Computed values

We ran r2SCAN+rVV10 on W<sub>2</sub>TeSe<sub>3</sub> (#160) and found that its average volume per atom is 22 A^3/atom.
We ran r2SCAN meta-GGA on Cu<sub>7</sub>Ga<sub>8</sub> (#221) and found that its average volume per atom is 14 A^3/atom.
When La<sub>2</sub>MgO<sub>4</sub> (#129) is calculated with HSE06 hybrid DFT, the average volume per atom is 14 A^3/atom.
We ran r2SCAN+rVV10 on Ba<sub>2</sub>La<sub>8</sub>Al<sub>2</sub>As<sub>2</sub>O<sub>3</sub> (#139) and found that its average volume per atom is 27 A^3/atom.
We ran r2SCAN+rVV10 on Mg<sub>2</sub>Hg<sub>7</sub>Se<sub>2</sub>S<sub>7</sub> (#44) and found that its average volume per atom is 26 A^3/atom.
Experiment gives SrO2 (I4/mmm) a volume of 13.76 Å³/atom (diffraction). When SrO2 (Immm) is calculated with r2SCAN meta-GGA, the average volume per atom is 15 A^3/atom.
We ran r2SCAN meta-GGA on Pb<sub>2</sub>Hf<sub>5</sub>N<sub>4</sub> (#187) and found that its average volume per atom is 16 A^3/atom.
When Co<sub>2</sub>HfGe (#225) is calculated with r2SCAN meta-GGA, the average volume per atom is 13 A^3/atom.
When AlZr3Ge2Se3 (Pmmn) is calculated with r2SCAN meta-GGA, the average volume per atom is 19 A^3/atom.
When Cs2HgBe11NiHf12Te12 (P1) is calculated with r2SCAN+rVV10, the average volume per atom is 24 A^3/atom.
We ran r2SCAN+rVV10 on PdCs₆I₄ (R3̄c) and found that its average volume per atom is 52 A^3/atom.
We ran r2SCAN meta-GGA on Ti<sub>6</sub>WO<sub>3</sub> (#194) and found that its average volume per atom is 12 A^3/atom.
When TaCo (#221) is calculated with r2SCAN meta-GGA, the average volume per atom is 14 A^3/atom.
We ran r2SCAN meta-GGA on KCaGd<sub>2</sub>ScHfO<sub>8</sub> (#113) and found that its average volume per atom is 14 A^3/atom.
We ran r2SCAN meta-GGA on Pa<sub>5</sub>N<sub>7</sub>Te<sub>3</sub> (#129) and found that its average volume per atom is 19 A^3/atom.
We ran r2SCAN meta-GGA on NaNi2SnTe2 (P63/mmc) and found that its average volume per atom is 22 A^3/atom.
When Na3CuTe2 (I4132) is calculated with r2SCAN+rVV10, the average volume per atom is 30 A^3/atom.
We ran r2SCAN meta-GGA on Hf6TiN8 (P-1) and found that its average volume per atom is 12 A^3/atom.
We ran r2SCAN+rVV10 on Ba<sub>3</sub>AuI<sub>5</sub> (#62) and found that its average volume per atom is 40 A^3/atom.
We ran HSE06 hybrid DFT on Sr<sub>3</sub>SnO (#194) and found that its average volume per atom is 28 A^3/atom.
We ran r2SCAN meta-GGA on SmNbO4 (C2/c) and found that its average volume per atom is 13 A^3/atom.
When LiCu6O8 (P-1) is calculated with r2SCAN meta-GGA, the average volume per atom is 10 A^3/atom.
When Co<sub>6</sub>Ta<sub>2</sub>O<sub>9</sub>(TeO<sub>3</sub>)<sub>2</sub> (#155) is calculated with r2SCAN+U+rVV10, the average volume per atom is 12 A^3/atom.
When KBeVO<sub>4</sub> (#82) is calculated with r2SCAN meta-GGA, the average volume per atom is 15 A^3/atom.